Simulation summary

compound & symmetry & case & method & result & experiment \\
\hline
Co$_3$Mo$_3$Nb & P$\bar{6}$m2 & -2.25% uniaxial deformation along [11$\bar{2}$0] & EV93 & average DOS within approximately ±0.2 eV of the Fermi level 0.985 states/eV per atom & - \\
Al$_5$CuRu$_4$ & P4/mmm & - & MACE-MPA-0 (machine-learned potential) & E$_f$ -0.6 eV atom⁻¹ & - \\
Fe7Pt & P4/mmm & - & WC & average DOS within approximately ±0.2 eV of the Fermi level 0.634 states/eV per atom; near-E$_F$ spin polarization -20.52 %; max. atomic spin moment m$_s$ 2.684 μ_B & - \\
Bi$_4$SnCd$_3$Cu$_4$ & P$\bar{4}$3m & - & PBEsol & average DOS within approximately ±0.4 eV of the Fermi level 0.348 states/eV per atom & - \\
Pt$_3$Mo & P6$_3$/mmc & - & PBEsol & theoretical bandgap 0.0 eV & - \\
ScBr$_2$I & C2/m & - & r²SCAN & theoretical minimum direct band gap 3.025 eV & - \\
CdAgCsS$_2$ & I$\bar{4}$m2 & - & HSE06 & theoretical minimum direct band gap 2.048 eV; 50th-percentile optical transition energy 7.085 eV & CdAgCsS2 (alloy, I4/mmm): band gap = 2.42 eV (diffuse reflectance) \\
AlRu$_2$Ti$_3$ & P4/mmm & fixed Ti$_3$Cu$_2$Al cell & r²SCAN & mean NN distance 2.648 Å; average distance from the Ru site to its 12 nearest neighbors 2.684 Å & - \\